First-principles data

BeCrO4 (beryllium chromate) [#82] by r2SCAN+rVV10 -> E_form -2.12 eV atom⁻¹
L12 GaPt3 by DFT-PBE -> E_form -0.43 eV atom⁻¹ [measured: formation enthalpy -165 kJ/mol (powder, direct synthesis calorimetry at 1373 K)]
yttrium cobalt boride YCo3B2 [#191] by DFT (r2SCAN) -> E_form -0.40 eV atom⁻¹
Cu4La4O4SSe3 [#99] by DFT (r2SCAN) -> E_form -2.23 eV atom⁻¹
Ba2BrH3 [#164] by DFT (r2SCAN) -> E_form -1.16 eV atom⁻¹
lithium telluride Li3Te2 [#129] by DFT (r2SCAN) -> E_form -0.96 eV atom⁻¹
La-Ni-Ir compound La5Ni2Ir3 [#71] by DFT-PBEsol -> E_form -0.49 eV atom⁻¹
thallium copper hafnium selenide TlCuHfSe3 [#63] by r2SCAN+rVV10 -> E_form -0.99 eV atom⁻¹
Tl2PdSe2 [Pbam] by r2SCAN+rVV10 -> E_form -0.43 eV atom⁻¹
cesium lithium yttrium fluoride Cs2LiYF6 [#225] by DFT (r2SCAN) -> E_form -3.59 eV atom⁻¹
cesium zinc scandium telluride CsZnScTe3 [#63] by r2SCAN+rVV10 -> E_form -1.20 eV atom⁻¹
lanthanum cobalt germanide LaCo2Ge2 [#139] by DFT-PBE -> E_form -0.58 eV atom⁻¹
sodium barium oxide Na4BaO3 [#146] by DFT (r2SCAN) -> E_form -1.65 eV atom⁻¹
CaLa2PtGe2 [Pnma], no spin by DFT (r2SCAN) -> E_form -1.00 eV atom⁻¹
Na2Si3O7 (sodium trisilicate) [#15] by DFT (r2SCAN) -> E_form -2.74 eV atom⁻¹
BaSi [Cmcm] by r2SCAN+rVV10 -> E_form -0.56 eV atom⁻¹ [measured: formation enthalpy -100 kJ/mol (give or take 0.03, by Knudsen effusion)]
B4CKN3 [#63] by DFT (r2SCAN) -> E_form -1.01 eV atom⁻¹
BaBiIO2 [#63] by vdW-DF3-opt2 -> E_form -1.98 eV atom⁻¹
As2BaO11Ta2 [#155] by DFT (r2SCAN) -> E_form -2.45 eV atom⁻¹
C2IPSc4 [#187] by r2SCAN+rVV10 -> E_form -1.03 eV atom⁻¹
Au3PS4 [#31] by DFT-PBE -> E_form -0.03 eV atom⁻¹
cubic titanium carbide by DFT-PBE -> E_form -0.83 eV atom⁻¹ [measured: formation enthalpy -184.5 kJ/mol (298.15 K)]
potassium yttrium thorium arsenide KYTh3As5 [#160] by DFT (r2SCAN) -> E_form -1.48 eV atom⁻¹
sodium lutetium oxide NaLuO2 [#227] by DFT (r2SCAN) -> E_form -3.06 eV atom⁻¹